DFT results

With HSE06+D3(BJ), we obtain for BiInSb2S6 (#8) a volume per atom of 23.3 Å³ per atom.
Calculations on Hf2ZnN (R-3m) with PBEsol yield a minimum optical phonon frequency ω_min at the Γ point (imaginary modes negative) of 116.4 cm^-1, an e-ph resistivity at room temperature (I ∥ ab) of 22.78 μΩ cm, a c-axis resistivity due to electron-phonon scattering at room temperature of 33.87 μΩ cm, an electron-phonon coupling constant λ of 0.414 and an electronic mean free path ℓ at room temperature of 6.151 nm.
With HSE06, we obtain for BaGeTeO6 (#188) (remark: doubtful: it includes the strain energy of another functional's geometry) an E_f of -1.90 eV atom⁻¹.
Calculations on NaScW2O8 (#82) with r2SCAN yield an E_f of -2.64 eV atom⁻¹.
With r²SCAN+rVV10, we obtain for Hf4C2SbP (#187) an E_f of -1.08 eV atom⁻¹.
With MEAM (force field), we obtain for L12 FePd3 ((110) biaxial strain, ε = +4.5%) a volume per atom of 15.0 Å³ per atom.
Calculations on La2CCl2 (#164) (in the Gd2CCl2 lattice) with rVV10 yield a minimum optical phonon frequency ω_min at the Γ point (imaginary modes negative) of -229.9 cm^-1.
Calculations on AgLaY (#63) (in the MgLaY lattice) with r2SCAN yield a ⟨d_NN⟩ of 3.186 Å and a mean bond length between the Ag site and its 12 nearest neighbours of 3.486 Å.
Calculations on Ta2S5 (Cmmm) with PBEsol yield a K_0 of 81 GPa.
With r2SCAN, we obtain for YSn (#63) a near-Fermi-level density of states (DOS, window half-width ≈ 0.2 eV) of 0.502 states/eV per atom and an average electron speed at the Fermi level of 5.051 10⁵ m/s.
With r2SCAN, we obtain for MoCuAl4 (#139) (in the TiCuAl4 lattice) a room-temperature resistivity of 12.0 μΩ cm.
Calculations on Ba2GeSiN4 (#82) with PET-OMAD-S+D3(BJ) (machine-learned potential) yield an E_f of -1.02 eV atom⁻¹.
Calculations on Hg3S2Se (#5) with BEEF-vdW yield a volume per atom of 29.1 Å³ per atom.
With PBEsol, we obtain for MgMoCu2 (#123) a volume per atom of 13.9 Å³ per atom.
With r2SCAN, we obtain for SrCaZnAs2 (#36) a volume per atom of 25.1 Å³ per atom.
With SevenNet-0 (machine-learned potential), we obtain for Zr3SiO8 (#121) an E_f of -3.19 eV atom⁻¹.
With HSE06, we obtain for Sn3AuN (Pm-3m) a volume per atom of 20.3 Å³ per atom.
With vdW-DF2, we obtain for chalcostibite CuSbS2 (#62) a calculated lowest direct band-gap energy E_dir of 0.851 eV. When it is measured, the smallest direct gap is 1.45 eV (powder, diffuse reflectance).
With PBEsol, we obtain for Au3AlRh2S6 (#12) an E_f of -0.57 eV atom⁻¹.
With r2SCAN, we obtain for MgLaAg2Al (#119) (in the MgLaCu2Al lattice) a near-Fermi-level density of states (DOS, window half-width ≈ 0.2 eV) of 0.770 states/eV per atom.
Calculations on SrRuP (#129) (-2.4% equibiaxial strain in (001), other strain components zero) with HSE06 yield a minimum optical phonon frequency ω_min at the Γ point (imaginary modes negative) of 86.11 cm^-1.
Calculations on Si3C (#115) ((001) biaxial strain, ε = +1.6%) with LDA yield a near-Fermi-level density of states (DOS, window half-width ≈ 0.2 eV) of 0.097 states/eV per atom.
With HISS+SOC, we obtain for BiSbV2O8 (#3) ((100) biaxial strain, ε = +4.5%) a calculated energy band gap of 3.91 eV.
With r2SCAN, we obtain for Cu2ZnSiS2Se2 (#42) (-3% equibiaxial strain in (001), other strain components zero) a minimum optical phonon frequency ω_min at the Γ point (imaginary modes negative) of 67.46 cm^-1.
Calculations on Fe5Sn (#164) with MS2 yield a magnetic moment per atom of 2.06 μ_B/atom.
With MACE-MPA-0 (machine-learned potential), we obtain for thortveitite (Sc2Si2O7) (C2/m) an E_f of -3.34 eV atom⁻¹.
With HSE06, we obtain for SrCaPt2Ge6 (Amm2) an E_f of -0.63 eV atom⁻¹.
Calculations on LuTaP2 (#194) with PBEsol yield a K_0 of 145 GPa.
Calculations on WC (#225) with LDA (remark: doubtful) yield an average electron speed at the Fermi level of 7.551 10⁵ m/s.
With PET-OMat-S (machine-learned potential), we obtain for TaIrSi (#216) a minimum optical phonon frequency ω_min at the Γ point (imaginary modes negative) of 193.6 cm^-1, a κ_l,avg (300 K) of 35.24 W/(m K) and an average κ_L at room temperature (isotopically pure) of 35.73 W/(m K).
With vdW-DF2, we obtain for Cd4S3Te (#160) a volume per atom of 30.6 Å³ per atom.
Calculations on solid hydrogen peroxide (HO) (#92) (at p = 6 GPa) with vdW-DF-cx yield a volume per atom of 6.2 Å³ per atom. In the lab, HO (P41212) at ambient pressure shows a volume of 8.24 Å³/atom (diffraction).